First-principles data

Formula & Symmetry & Case & experiment & Functional & Result \\
\hline
BaCu4Se4 & I4/m & - & - & DFT-r2SCAN & principal component of the electric field gradient at the barium site -1.63 ×10²¹ V/m²; EFG asymmetry parameter η at the Ba site 0.00; Ba quadrupolar coupling constant C_Q (absolute value) 9.30 MHz; highest NQR transition frequency for Ba 4.65 MHz; principal component of the electric field gradient at the copper site 2.12 ×10²¹ V/m²; EFG asymmetry parameter η at the Cu site 0.29 \\
MoFeNiRh & I-4m2 & - & - & DFT-r2SCAN & μ_0M 0.60 T; spin polarization at the Fermi level -6 % \\
Cu5AuZn2 & Pbam & - & - & DFT-r2SCAN & N(E_F) 0.27 per eV per atom \\
Cs2Sb & Pnma & - & volume = 46.27 Å³/atom (diffraction) & r2SCAN+rVV10 & cell volume per atom 47 A^3/atom \\
cubic ordered Ba0.25Sr0.75Ag & Im-3m & - & - & DFT-r2SCAN & cell volume per atom 31 A^3/atom \\
monoclinic Al4IrPd & C2/m & - & - & DFT-r2SCAN & ΔH_f -0.7 eV/atom \\
monoclinic In5Sn6 & C2/m & 119Sn Mössbauer spectrum & - & DFT-r2SCAN & average isomer shift relative to CaSnO3 or SnO2 2.60 mm/s \\
monoclinic AlBa2NaP3 & C2/m & - & - & r2SCAN+rVV10 shifted to the HSE06 gap & refractive index along the b axis at 589 nm 3.09; 589 nm refractive index along an indicatrix axis inclined at 23° to a 3.21; refractive index at 589 nm at 41° to the c axis 3.31 \\
Y4Te7 & P-42m & - & - & r2SCAN+rVV10 & calculated band gap with SOC 0.00 eV \\
TiAgAuZn & F-43m & 197Au Mössbauer spectrum & - & DFT-r2SCAN & ΔE_Q(Au) 0.00 mm/s \\
trigonal Br3ClGd2H2 & P3m1 & - & - & r2SCAN+rVV10 & principal component of the electric field gradient at the chlorine site 0.061 ×10²¹ V/m²; EFG asymmetry parameter η at the Cl site 0.15; Cl quadrupolar coupling constant C_Q (absolute value) 0.120 MHz; highest NQR transition frequency for Cl 0.060 MHz \\
orthorhombic Ga4Mg4Sr3 & Immm & - & - & DFT-r2SCAN & Fermi-level DOS projected onto Sr 4d orbitals (per eV per Sr atom) 0.52; Fermi-level DOS projected onto Ga 4s orbitals (per eV per Ga atom) 0.023; Fermi-level DOS projected onto Ga 4p orbitals (per eV per Ga atom) 0.76 \\
rhombohedral Mg2Pd2Zn15 & R-3m & - & - & DFT-r2SCAN & mean Bader atomic volume of magnesium 7.1 Å^3; mean Bader atomic volume of palladium 19.6 Å^3; mean Bader atomic volume of zinc 15.6 Å^3 \\
NbV6Mo2 & C2/m & - & - & DFT-r2SCAN & elastic tensor component C44 32.4 GPa; elastic tensor component C55 50.9 GPa; elastic tensor component C66 34.9 GPa; elastic tensor component C15 32.9 GPa; elastic tensor component C25 3.0 GPa; elastic tensor component C35 -21.2 GPa \\
orthorhombic Hf2PtRh & Cmcm & - & - & DFT-r2SCAN & 5d orbital population per Hf atom (occupied states) 2.9; normalized first moment of the occupied Hf 5d projected density of states about E_F -3.26 eV; 4d orbital population per Rh atom (occupied states) 8.3; normalized first moment of the occupied Rh 4d projected density of states about E_F -3.21 eV; 5d orbital population per Pt atom (occupied states) 8.8; normalized first moment of the occupied Pt 5d projected density of states about E_F -4.65 eV \\
V2CoNiIr2Al2 & P-4m2 & - & - & DFT-r2SCAN & 5d orbital population per Ir atom (occupied states) 8.0; normalized first moment of the occupied Ir 5d projected density of states about E_F -4.12 eV; 3p orbital population per Al atom (occupied states) 2.6; normalized first moment of the occupied Al 3p projected density of states about E_F -4.38 eV \\